Computed values

AgGaS2 [Pna21], Sb substituting for S (site 2 of 2), 1 in 16 | LDA (remark: doubtful) | calculated maximum bandgap in the neighbourhood of the Fermi energy 0.266 eV [measured: AgGaS2 (Pna21): band gap 2.7 eV (nanostructure, 295 K, optical absorption)]
YCuS₂ [Pnma, no. 62] | LAK | calculated maximum bandgap in the neighbourhood of the Fermi energy 2.038 eV | calculated HOMO-LUMO gap 2.038 eV
Ag₂S₂O₇ [P1̄, no. 2], copper atom occupying a silver lattice site (5-fold site), 1 of 8 replaced | RS-DDH+SOC | calculated maximum bandgap in the neighbourhood of the Fermi energy 4.922 eV | calculated HOMO-LUMO gap 4.922 eV
Na₂HgBr₄ [Cmmm, no. 65], neutral mercury vacancy, 28 atoms per supercell | HSE06 | calculated maximum bandgap in the neighbourhood of the Fermi energy 2.466 eV | calculated HOMO-LUMO gap 0.409 eV | total spin moment ms of the cell 2 μB | maximum local spin moment 0.203 μB